DFT results

[r2SCAN meta-GGA] tetragonal BiSnTa9W12 (space group P4/nmm, No. 129): particle elongation (Gibbs–Wulff construction) = 1, ECS flatness = 11.43, Wulff area fraction of the main facet family = 86 %, average surface energy of the equilibrium crystal shape = 0.58 J/m², Wulff crystal sphericity = 0.41
[r2SCAN meta-GGA] trigonal B8In2Ti5 (space group P-3m1, No. 164): formation energy per atom = -0.9 eV per atom
[r2SCAN meta-GGA] triclinic O9V5 (space group P-1, No. 2): largest atom-resolved magnetic moment = 1.21 Bohr magnetons, μ_0M_s = 0.00 T, ferromagnetic stabilization energy relative to the lowest competing magnetic order = -7 meV per magnetic atom
[r2SCAN meta-GGA] tetragonal InKSe2 (space group I4/mcm, No. 140): rigidity modulus = 15 GPa, Young's modulus (Y) = 37 GPa
[HSE06 hybrid DFT] CaCu2TiO4 (space group P2/c): calculated E_g = 2.7 eV
[r2SCAN+U] triclinic AsCa7Mn8O48Te8 (space group P1, No. 1): density ρ = 4.81 g/cc
[HSE06 hybrid DFT] h-magnesium oxide (space group P63/mmc, No. 194): formation energy per atom = -2.8 eV per atom; vs measured: MgO (Fm-3m): formation enthalpy -603 kJ/mol, or -3.12 eV/atom (from combustion enthalpy of the element)
[r2SCAN meta-GGA] trigonal AlMg8Sc3 (space group P-3m1, No. 164): formation energy per atom = -0.1 eV per atom
[r2SCAN meta-GGA] Bi3GeVMoO12 (space group P1): rigidity modulus = 36 GPa, Young's modulus (Y) = 93 GPa
[r2SCAN+rVV10] orthorhombic As16Ga2In12LiMgMn (space group Fmm2, No. 42) (remark: the magnetic order is undecided): largest atom-resolved magnetic moment = 4.04 Bohr magnetons, μ_0M_s = 0.06 T, magnitude of the spin polarization at the Fermi level = 50 %
[HSE06 hybrid DFT] MgGa2Te4 (space group I-4): V/N = 33 Å³/atom
[r2SCAN meta-GGA] orthorhombic I5InSn2 (space group Cmcm, No. 63), (001) slab: specific surface energy = 0.1 J/m²
[r2SCAN+rVV10] monoclinic Bi4LaOPbSe8 (space group Cm, No. 8): formation energy per atom = -0.8 eV per atom
[r2SCAN+rVV10] triclinic MgO8Pb2Sn2Zn7 (space group P1, No. 1): rigidity modulus = 18 GPa, Young's modulus (Y) = 49 GPa
[revTPSS] orthorhombic sodium chromate: V/N = 14 Å³/atom; vs measured: volume 13.84 Å³/atom (diffraction)
[r2SCAN meta-GGA] CuInS2 (space group Cm), (010) surface (remark: on (010), next to In and S): energy barrier for dissociating gaseous H2 on the surface (r²SCAN) = 0.44 eV, r2SCAN H2* dissociation barrier = 0.51 eV, energy of the H2 dissociation transition state with the r2SCAN functional = 0.44 eV, final-state energy for H2 dissociation onto adjacent sites (r2SCAN) = -0.07 eV